DFT results

| Crystal | Symmetry | System | Method | Remark | Result | measured |
|---|---|---|---|---|---|---|
| ordered Au2Sn0.5Si0.5S3 | Cm | - | r2SCAN | - | lowest zone-centre optic mode frequency (negative when imaginary) 32.04 cm^-1 | - |
| CaMgSe2 | R-3m | - | SevenNet-l3i5 (machine-learned potential) | - | arithmetic mean of the Voigt and Reuss shear moduli 28.58 GPa; isotropic Young's modulus in the Voigt–Reuss–Hill (VRH) scheme 72.86 GPa; elastic modulus C11 89.90 GPa; elastic modulus C12 35.54 GPa; elastic modulus C13 34.16 GPa; elastic modulus C33 98.11 GPa | - |
| magnesium tungsten oxide | I4_1/a | - | PBEsol | - | cell volume per atom 10.8 Å^3/atom | MgWO4 (P2/c): volume 11.00 Å³/atom (diffraction) |
| Al2In5P4As3 | R3m | +2.4% biaxial strain parallel to (0001), zero out-of-plane strain | r2SCAN | - | strain energy E_s 14.30 meV/atom; average in-plane stress (tensile positive) 3.576 GPa | - |
| strontium dithionate | R3 | - | HSE06+D3 | - | lattice parameter along the a axis 5.910 Å; c 16.95 Å; ρ 2.406 g/cc; mean nearest-neighbour (NN) spacing 1.562 Å; average bond length from S to its 3 closest atoms 1.443 Å | - |
| ordered InAs0.8Sb0.2 | R3m | - | PET-MAD-S 1.6 (machine-learned potential) | - | K_0 52 GPa | - |
| Fe6SbSi | P4/mmm | - | r2SCAN | doubtful: it relaxed to a cell whose proportions differ from the given one's by over 8%; without LO-TO splitting | highest-frequency Γ mode without LO–TO splitting 333 cm^-1 | - |
| Ba3SrSn2S8 | C2 | - | r2SCAN | - | lowest zone-centre optic mode frequency (negative when imaginary) 50.17 cm^-1; ε_∞ (isotropic average) 4.638; static refractive index n(0) averaged over directions 2.154 | - |
| Cs2MgPbSe4 | I-42m | - | PBEsol | without LO-TO splitting | highest-frequency Γ mode without LO–TO splitting 266 cm^-1 | - |
| dicobalt silicide | Fm-3m | +2% biaxial strain parallel to (001), zero out-of-plane strain | PET-OMat-S (machine-learned potential) | - | strain energy E_s 11.82 meV/atom; average in-plane stress (tensile positive) 7.471 GPa | - |
| ordered CdSnAs0.5PSb0.5 | C2 | - | r2SCAN | - | average bond length from As to its 4 closest atoms 2.636 Å; average bond length from P to its 4 closest atoms 2.580 Å | - |
| CaPdO3 | P6322 | - | r2SCAN | - | formation energy from the elements -1.64 eV atom⁻¹ | - |
| NaGaS2 | P-3m1 | - | PET-MAD-S 1.6 (machine-learned potential) | - | lowest zone-centre optic mode frequency (negative when imaginary) 113.1 cm^-1; isotropic average of the lattice thermal conductivity tensor at room temperature 2.651 W m-1 K-1; lattice thermal conductivity κ_⊥ (normal to c) at room temperature 2.934 W m-1 K-1; κ_L along the c axis at room temperature 2.084 W m-1 K-1; lattice thermal conductivity (κ_xx + κ_yy + κ_zz)/3 at room temperature with one isotope per element 2.655 W m-1 K-1 | - |
| In4PN2Sb | Pm | - | PBEsol | without LO-TO splitting | highest-frequency Γ mode without LO–TO splitting 489 cm^-1 | - |
| FeInSrF6 | P3m1 | - | PBEsol | - | formation energy from the elements -2.57 eV atom⁻¹ | - |
| GaAlZn2Y | F222 | - | BLYP | - | density of electronic states g(E) within roughly 0.4 eV on either side of the Fermi level 0.288 states/eV per atom | - |
| ordered Si0.5Ge0.5 | P-6m2 | applied [0001]–[11-20] shear of +1.2% | DD-r²SCANH | - | calculated min. direct gap 1.295 eV | - |
| Sc3YGe4 | Cm | - | r2SCAN | - | average bond length from Sc to its 7 closest atoms 2.904 Å; average bond length from Y to its 7 closest atoms 2.927 Å | - |
| silver(I) nitrate | R-3c | - | PBEsol+U | without LO-TO splitting | highest-frequency Γ mode without LO–TO splitting 1289 cm^-1 | - |
| AuPtRhTi | Pmmm | in the ZrRhPtAu lattice | PET-OMAD-S (machine-learned potential) | without LO-TO splitting | highest-frequency Γ mode without LO–TO splitting 169 cm^-1 | - |
| ZnGe2 | Fm-3m | - | PBEsol | doubtful: the k-mesh, or the interpolation on it, may be too coarse | density of electronic states g(E) within roughly 0.2 eV on either side of the Fermi level 0.188 states/eV per atom; average Fermi velocity 6.330 10⁵ m/s | - |
| CuRuHfSc | F-43m | - | HSE06 | - | formation energy from the elements -0.53 eV atom⁻¹ | - |
| Zr3CuAu2Ga3Sn3 | P-1 | -3% biaxial strain in the (010) plane, other dimensions held | PBEsol | - | density of electronic states g(E) within roughly 0.4 eV on either side of the Fermi level 0.385 states/eV per atom; strain energy E_s 30.56 meV/atom; average in-plane stress (tensile positive) -9.677 GPa | - |
| platinum(IV) sulfide | R-3m | -3.6% (0001) biaxial strain | MACE-MPA-0+D3(BJ) (machine-learned potential) | - | strain energy E_s 29.57 meV/atom; average in-plane stress (tensile positive) -7.167 GPa | - |